First-principles data

compound & space group & case & method & remark & result & experiment \\
\hline
Ir$_{6}$WTa & P-6m2 & - & r²SCAN & - & lattice constant a 5.540 Å; lattice constant c 4.424 Å; density 21.43 g/cm³; mean distance to the nearest neighbour 2.724 Å; shortest distance from Ta to its first shell of neighbours 2.748 Å; longest distance from Ta to its first shell of neighbours 2.770 Å & - \\
GaBi$_{3}$S$_{3}$Te$_{3}$ & Pm & biaxial ε$_{∥}$ = +2.4%, (001) plane & r2SCAN+rVV10 & - & lattice constant a 7.302 Å; lattice constant b 4.217 Å; lattice constant c 10.37 Å; density 6.431 g/cm³; mean distance to the nearest neighbour 2.685 Å; shortest distance from Te to its first shell of neighbours 2.709 Å & - \\
Sr4AuZn3 & Pmm2 & -3% biaxial strain in the (001) plane & r²SCAN & - & lattice constant a 4.437 Å; lattice constant b 4.442 Å; lattice constant c 12.29 Å; density 5.097 g/cm³; mean distance to the nearest neighbour 2.972 Å; shortest distance from Au to its first shell of neighbours 2.676 Å & - \\
LiHfIrGe & F-43m & - & PBEsol & - & lattice constant a 6.185 Å; density 12.64 g/cm³; mean distance to the nearest neighbour 2.678 Å & - \\
HgLaSbS & R-3m & biaxial ε$_{∥}$ = -1.2%, (0001) plane & r²SCAN & - & lattice constant a 4.695 Å; lattice constant c 36.11 Å; density 7.130 g/cm³; mean distance to the nearest neighbour 2.824 Å; shortest distance from S to its first shell of neighbours 2.821 Å; longest distance from S to its first shell of neighbours 2.909 Å & - \\
CdAs2 & I4122 & - & HSE06 & - & lattice constant a 8.058 Å; lattice constant c 4.705 Å; density 5.702 g/cm³; mean distance to the nearest neighbour 2.530 Å; shortest distance from As to its first shell of neighbours 2.431 Å; longest distance from As to its first shell of neighbours 2.726 Å & a = 7.954, c = 4.678 Å (tetragonal, 300 K), density = 5.64 g/cm³ (tetragonal) \\
Sc$_{5}$P$_{4}$S & I4/mmm & at 9 gigapascals & r²SCAN & - & lattice constant a 3.653 Å; lattice constant c 25.82 Å; density 3.671 g/cm³; mean distance to the nearest neighbour 2.561 Å; shortest distance from Sc to its first shell of neighbours 2.550 Å; longest distance from Sc to its first shell of neighbours 2.617 Å & - \\
Ge2S3H2 & R-3 & at 4.5 GPa & HSE06+D3 & - & lattice constant a 9.084 Å; lattice constant c 20.29 Å; density 3.345 g/cm³; mean distance to the nearest neighbour 1.804 Å; shortest distance from H to its first shell of neighbours 1.498 Å; longest distance from H to its first shell of neighbours 1.518 Å & - \\
Mn$_{2}$CuSe$_{4}$ & Fd-3m & parallel magnetic moments & PBEsol & - & lattice constant a 10.10 Å; density 6.311 g/cm³; mean distance to the nearest neighbour 2.366 Å & - \\
Al$_{4}$PtRu$_{3}$ & R-3m & biaxial ε$_{∥}$ = +1.5%, (0001) plane & r²SCAN & - & lattice constant a 4.291 Å; lattice constant c 20.54 Å; density 9.220 g/cm³; mean distance to the nearest neighbour 2.549 Å; shortest distance from Ru to its first shell of neighbours 2.507 Å; longest distance from Ru to its first shell of neighbours 3.043 Å & - \\
Ba2PtCu & R3m & -1.5% biaxial strain in the (0001) plane & r²SCAN & - & lattice constant a 4.430 Å; lattice constant c 25.52 Å; density 6.127 g/cm³; mean distance to the nearest neighbour 2.916 Å; shortest distance from Pt to its first shell of neighbours 2.557 Å; longest distance from Pt to its first shell of neighbours 2.557 Å & - \\
InAg$_{2}$Gd & Fm-3m & - & PBEsol & - & lattice constant a 6.922 Å; density 9.767 g/cm³; mean distance to the nearest neighbour 2.998 Å & a = 6.965 Å (diffraction) \\
GaAlCu$_{2}$O$_{4}$ & P-6m2 & - & r²SCAN & - & lattice constant a 2.905 Å; lattice constant c 22.75 Å; density 5.749 g/cm³; mean distance to the nearest neighbour 1.878 Å & - \\
NiPt$_{3}$Co$_{2}$Fe$_{6}$ & Amm2 & - & PBEsol & - & lattice constant a 3.548 Å; lattice constant b 5.247 Å; lattice constant c 15.66 Å; density 12.50 g/cm³; mean distance to the nearest neighbour 2.487 Å; shortest distance from Fe to its first shell of neighbours 2.404 Å & - \\
C15H10O2 & P-1 & - & HSE06+D3 & - & lattice constant a 3.864 Å; lattice constant b 9.314 Å; lattice constant c 14.73 Å; density 1.435 g/cm³; mean distance to the nearest neighbour 1.147 Å; shortest distance from C to its first shell of neighbours 1.079 Å & a = 3.89, b = 9.384, c = 14.852 Å (single crystal, 296 K, single-crystal X-ray diffraction, on the paper's own axes) \\
GaIr$_{4}$Mn$_{3}$ & Pmmm & biaxial ε$_{∥}$ = -0.8%, (001) plane & PBEsol & doubtful & lattice constant a 3.536 Å; lattice constant b 3.818 Å; lattice constant c 7.754 Å; density 15.92 g/cm³; mean distance to the nearest neighbour 2.583 Å; shortest distance from Ga to its first shell of neighbours 2.602 Å & - \\
InScY$_{2}$N$_{4}$ & Cmmm & - & PBEsol & - & lattice constant a 6.648 Å; lattice constant b 9.471 Å; lattice constant c 3.350 Å; density 6.197 g/cm³; mean distance to the nearest neighbour 2.316 Å & - \\
Cr2Ir & Cmcm & +1.5% biaxial strain in the (001) plane & r²SCAN & - & lattice constant a 2.709 Å; lattice constant b 13.97 Å; lattice constant c 4.041 Å; density 12.87 g/cm³; mean distance to the nearest neighbour 2.503 Å; shortest distance from Cr to its first shell of neighbours 2.451 Å & - \\
ZnCd$_{2}$SSe$_{2}$ & Cmc2$_{1}$ & - & r²SCAN & - & lattice constant a 12.57 Å; lattice constant b 7.205 Å; lattice constant c 6.741 Å; density 5.223 g/cm³; mean distance to the nearest neighbour 2.451 Å & - \\
chalcopyrite copper aluminium disulphide & - & biaxial ε$_{∥}$ = +1%, (001) plane & HSE06 & - & lattice constant a 5.384 Å; lattice constant c 10.34 Å; density 3.427 g/cm³; mean distance to the nearest neighbour 2.282 Å; shortest distance from Cu to its first shell of neighbours 2.341 Å; longest distance from Cu to its first shell of neighbours 2.341 Å & unstrained CuAlS2 (chalcopyrite, I-42d): a = 5.323, c = 10.44 Å (298 K), density = 3.47 g/cm³ \\
zirconium trisulphide (ZrS$_{3}$) & Cmcm & at 4.5 gigapascals & r2SCAN+D3(BJ) & - & lattice constant a 5.005 Å; lattice constant b 17.40 Å; lattice constant c 3.582 Å; density 3.992 g/cm³; mean distance to the nearest neighbour 2.324 Å & ZrS3 (monoclinic, P21/m) at ambient pressure: density = 3.66 g/cm³ (298 K) \\
double perovskite tricalcium tungstate & - & biaxial ε$_{∥}$ = +1%, (100) plane & HSE06 & - & lattice constant a 5.527 Å; lattice constant b 5.877 Å; lattice constant c 9.831 Å; density 5.071 g/cm³; mean distance to the nearest neighbour 2.043 Å; shortest distance from W to its first shell of neighbours 1.912 Å & Ca3WO6 (P21/c): a = 5.546, b = 5.809 Å (powder X-ray diffraction, on the paper's own axes) \\
Ca3MgB16 & Pm & - & PBEsol & - & lattice constant a 5.385 Å; lattice constant b 4.375 Å; lattice constant c 8.047 Å; density 2.781 g/cm³; mean distance to the nearest neighbour 1.877 Å; β of the conventional cell 90.47 ° & - \\
SrBiO3 & P21/c & +3% biaxial strain in the (010) plane & r²SCAN & - & lattice constant a 6.136 Å; lattice constant b 5.977 Å; lattice constant c 10.69 Å; density 7.120 g/cm³; mean distance to the nearest neighbour 2.239 Å; shortest distance from Bi to its first shell of neighbours 2.131 Å & SrBiO3 (P21/c): a = 5.948 Å (diffraction refinement in P21/n, on the paper's own axes) \\
AlCr$_{2}$ & P-3m1 & spin spiral with a rotation angle of 120° & PBEsol & - & lattice constant a 4.058 Å; lattice constant c 2.524 Å; density 6.042 g/cm³; mean distance to the nearest neighbour 2.450 Å & AlCr2 (I4/mmm): density = 5.633 g/cm³ (X-ray) \\
MoHf$_{2}$SiC$_{4}$ & P3m1 & P3m1 site ordering, fraction of unlike pairs = 40% & r²SCAN & - & lattice constant a 3.344 Å; lattice constant c 11.27 Å; density 8.049 g/cm³; mean distance to the nearest neighbour 2.003 Å & - \\
Fe3CoNi8 & Cmmm & +0.5% biaxial strain in the (001) plane & PBEsol & - & lattice constant a 4.938 Å; lattice constant b 14.80 Å; lattice constant c 3.492 Å; density 9.056 g/cm³; mean distance to the nearest neighbour 2.461 Å; shortest distance from Fe to its first shell of neighbours 2.451 Å & - \\
Mo$_{3}$TiS$_{2}$Te$_{6}$ & P3m1 & - & r2SCAN+rVV10 & - & lattice constant a 3.480 Å; lattice constant c 27.42 Å; density 6.731 g/cm³; mean distance to the nearest neighbour 2.638 Å; shortest distance from Te to its first shell of neighbours 2.709 Å; longest distance from Te to its first shell of neighbours 2.740 Å & - \\
barium metastannate (BaSnO$_{3}$) & R-3 & at 20 gigapascals & HSE06 & - & lattice constant a 5.520 Å; lattice constant c 15.60 Å; density 7.359 g/cm³; mean distance to the nearest neighbour 2.105 Å; shortest distance from Ba to its first shell of neighbours 2.487 Å; longest distance from Ba to its first shell of neighbours 2.627 Å & BaSnO3 (cubic, Pm-3m) at ambient pressure: density = 7.24 g/cm³ (298 K) \\
AlCu & Cmcm & - & r²SCAN & - & lattice constant a 2.805 Å; lattice constant b 9.466 Å; lattice constant c 4.000 Å; density 5.662 g/cm³; mean distance to the nearest neighbour 2.478 Å; shortest distance from Cu to another atom 2.455 Å & AlCu (body-centered orthorhombic): density = 5.13 g/cm³ \\
dicobalt boride (Co$_{2}$B) & I4/mcm & - & r²SCAN & - & lattice constant a 4.923 Å; lattice constant c 4.258 Å; density 8.284 g/cm³; mean distance to the nearest neighbour 2.117 Å & a = 5.016, c = 4.221 Å (C16 type), density = 8100 kg/m³ \\
TiSnPtS6 & P3m1 & +1.6% biaxial strain in the (0001) plane & r2SCAN+rVV10 & - & lattice constant a 3.603 Å; lattice constant c 16.69 Å; density 4.901 g/cm³; mean distance to the nearest neighbour 2.475 Å; shortest distance from S to its first shell of neighbours 2.402 Å; longest distance from S to its first shell of neighbours 2.557 Å & - \\